Benchmark for zircon-type HoAsO4

Highest zone-center phonon (calculated without LO-TO splitting)
- calculated, r2SCAN: 893 cm⁻¹
- lab: 895 cm⁻¹ (polarised Raman)

Lattice constant a
- calculated, PBEsol: 7.065 Å
- lab: 7.05 Å (diffraction)

Lattice constant c
- calculated, PBEsol: 6.266 Å
- lab: 6.316 Å (zircon)
- lab: 6.29 Å (diffraction)